Simulation summary

crystal	space group	system	functional	remark	result	measured
cesium bismuth telluride	C2/m, monoclinic	-	PBE+D3	-	calculated electronic band gap 0.36 eV	band gap = 0.08 eV (approximate)
CrSi	P213	-	AM05	-	magnetic moment per atom 0.00 Bohr magnetons per atom	-
Pb4(BO3)2(SO4)	P21/c	-	HSE06, corrected for spin-orbit coupling	-	calculated smallest direct gap 4.09 eV	band gap = 4.03 eV (monoclinic)
Ba2 Bi1 Fe1 S5	Pnma, orthorhombic	-	HSE06, corrected for spin-orbit coupling	-	calculated electronic band gap 2.24 eV	band gap = 1.28 eV (orthorhombic Pnma, powder, UV-vis-NIR absorption)
trirutile cobalt tantalate	-	-	PBEsol	-	atomic volume 11.3 Å³/atom	volume = 11.43 Å³/atom (diffraction)
CaSnSiO5	C2/c	-	HSE06+D3	-	calculated smallest direct gap 5.65 eV	-
manganese germanium diphosphide chalcopyrite	-	-	BLYP	-	Mn spin moment 3.53 μB	-
zircon-type ytterbium orthovanadate	-	-	PBE0	-	calculated electronic band gap 5.33 eV	optical gap = 3.79 eV (at an unstated temperature, by optical absorption, on a single crystal)
xenotime terbium phosphate	-	-	optB88-vdW	-	bulk modulus B 148 GPa	-
tetragonal BiOI	P4/nmm	-	r2SCAN+rVV10	-	ω_max(Γ) with LO-TO splitting 498 cm^-1	-
LiTi₂O₄ spinel	-	-	PBE	-	Ti spin moment 0.00 μB	-
B2 IrAl	-	-	HSE06+D3	-	unit cell dimension a 2.948 Å	a = 2.987 Å (B2, Ir-rich, nominal 49 at.% Al, powder metallurgy alloy, XRD)
hexagonal close-packed thulium	-	-	MS2	-	unit cell dimension a 3.507 Å; unit-cell parameter c 5.436 Å	a = 3.54 Å (hexagonal)
Ga1 Gd4 S9 Sb1	Aea2, orthorhombic	at the r²SCAN equilibrium geometry	r2SCAN with independent particles and HSE06's gap, where absorption reaches 1 per μm	by direct transitions alone, 0.09 eV above the indirect gap	calculated E_g,opt 3.20 eV	band gap = 2.41 eV (orthorhombic)
Ni2 Sn1 Zr1	Fm3̄m, cubic	-	AM05	-	unit cell dimension a 6.222 Å	a = 6.27 Å (MnCu2Al type (Heusler), X-ray powder diffraction)
barium-I	-	-	revTPSS	-	bulk modulus B 9 GPa	bulk modulus = 10.3 GPa (bcc, 298 K, annealed)
La3 Si2	P4/mbm, tetragonal	-	AM05	-	unit cell dimension a 7.833 Å; unit-cell parameter c 4.365 Å	a = 7.87, c = 4.5 Å
Na3Li(SO4)2·6H2O	R3c	-	r2SCAN+D4	-	C33 60.6 GPa; C44 15.0 GPa; C66 17.4 GPa	-
Ni12 P7 Yb2	P6̄, hexagonal	-	rVV10	-	Ni spin moment 0.00 μB	-
potassium perchlorate	Pnma, orthorhombic	-	HSE06+D3	-	calculated electronic band gap 8.21 eV	band gap = 6.0 eV (approximate value)
indium(III) telluride	Imm2, orthorhombic	-	PET-OMat (a learned potential that was trained on PBE), at its own relaxed structure and not DFT's	-	atomic volume 38.3 Å³/atom	In2Te3 (F-43m): volume = 35.18 Å³/atom (diffraction)
CrB	Cmcm	-	PBE0	-	atomic volume 8.3 Å³/atom	volume = 8.50 Å³/atom (diffraction)
cesium carbonate	P2₁/c, monoclinic	-	PET-OMATPES (a learned potential that was trained on r2SCAN), at its own relaxed structure and not DFT's	-	formation enthalpy -1.86 eV atom⁻¹	formation enthalpy = -1139.7 kJ/mol, or -1.9687 eV/atom (298 K)
CeAl2	Fd-3m	-	PBE0	-	Ce spin moment 1.13 μB	ordered moment = 0.53 μB (for Ce)
Heusler Ru₂MnSi	Fm3̄m, cubic	-	r2SCAN+D4	-	formation enthalpy -0.59 eV atom⁻¹	-
Co2 Ga1 Ti1	Fm3̄m, cubic	-	optB88-vdW	-	Co spin moment 0.61 μB	-
lillianite Pb₃Bi₂S₆	-	-	HSE06	it relaxed far from the starting structure	calculated electronic band gap 1.20 eV	-
GaMo4S8	F-43m	-	OFR2	-	formation enthalpy -0.88 eV atom⁻¹	-
orthorhombic α-copper(I) thiocyanate	-	at the r²SCAN equilibrium geometry	an optimally tuned hybrid with spin-orbit coupling	-	calculated electronic band gap 4.26 eV	CuSCN (phase not stated): band gap = 3.4 eV
lithium lutetium fluoride	I4₁/a, tetragonal	-	PBE+D3	-	atomic volume 11.7 Å³/atom	-
BGO (bismuth germanate)	-	-	B3LYP	-	bulk modulus B 44 GPa	-
spinel ZnCr₂Se₄	-	-	PBE	-	Cr spin moment 2.82 μB	ordered moment = 3 μB (for Cr, 4.2 K)